Calculated properties

* cubic Al3InSb4 (space group Pm-3m): PBEsol+SOC mean density of states in a window of roughly ±0.2 eV centred on E_F 0.506 states/eV per atom
* VSnS2Se2, sheet: DFT-LDA E_form -0.50 eV atom⁻¹
* orthorhombic CdAgPO4 (space group Cmcm): DFT (PBEsol) density 6.048 g/cm³, average nearest-neighbour interatomic distance 1.757 Å, unit-cell parameter a 5.567 Å, lattice parameter b 9.044 Å, c 6.876 Å, mean Cd-site bond distance (CN = 6) 2.315 Å
* orthorhombic tridymite (SiO2) (space group C2221), +2% biaxial strain parallel to (001): PET-OMAD-S (machine-learned potential) V/N 16.0 Å³ per atom [experiment: unstrained SiO2 (C2221): volume = 15.08 Å³/atom (diffraction)]
* orthorhombic Ru3Pt (space group Imm2): DFT (PBE) computed band-gap energy 0.00 eV
* Pb2BiTaO6 (space group Amm2), -2.25% biaxial strain in the (001) plane: GLLB-SC computed band-gap energy 2.87 eV
* rhombohedral BaZrPCl (space group R3m): DFT (PBEsol) mean density of states in a window of roughly ±0.2 eV centred on E_F 0.422 states/eV per atom, mean Fermi speed 2.969 10⁵ m/s
* rhombohedral LiBiO3 (space group R-3): r2SCAN meta-GGA hole conductivity effective mass (directional harmonic mean) 2.804 m_0
* trigonal Be2HgZn3S6 (space group P3m1): r2SCAN meta-GGA V/N 18.8 Å³ per atom
* Ga2AlP3 (space group P3m1), +1.2% shear strain between [11-20] and [1-100]: DFT (PBE) (remark: doubtful) conduction-band effective mass 0.39 m_0
* rocksalt HfN (space group Fm-3m): PET-OMAD-S (machine-learned potential) arithmetic mean of the Voigt and Reuss shear moduli 160.8 GPa, VRH-averaged elastic modulus E 401.1 GPa, elastic stiffness constant C11 584.8 GPa, elastic stiffness constant C12 104.2 GPa, elastic stiffness constant C44 122.2 GPa, Poisson's ratio (Voigt–Reuss–Hill average) 0.247 [experiment: shear modulus = 141 GPa (isotropic average), Young's modulus = 420 GPa (ceramic, 298 K, stoichiometric, porosity unknown), C11 = 679 GPa (rock salt), C12 = 119 GPa (295 K, neutron scattering), C44 = 150 GPa (rock salt), Poisson's ratio = 0.25 (cubic)]
* rhombohedral perovskite CsGeI3: PBE+D3 computed band-gap energy 0.84 eV [experiment: band gap = 1.63 eV]
* hexagonal ZrMoS4 (space group P-6m2), -0.8% strain applied along the [0001] axis: DFT-LDA (remark: doubtful) mean density of states in a window of roughly ±0.2 eV centred on E_F 0.201 states/eV per atom
* monoclinic CoNi (space group P2/m): r2SCAN meta-GGA magnetic moment 1.25 μB per atom [experiment: CoNi (alloy, Fm-3m): saturation moment per atom = 1.235 μB (magnetic induction)]
* SnGe3S2Se2 (space group Imm2), at 2 GPa: MACE-MPA-0 (machine-learned potential) V/N 22.3 Å³ per atom
* monoclinic HfPtSe4 (space group P2/m), +2% biaxial strain parallel to (100): HSE06 hybrid DFT (remark: doubtful: the k-points may have missed a band edge, or a crossing of bands) computed band-gap energy 0.51 eV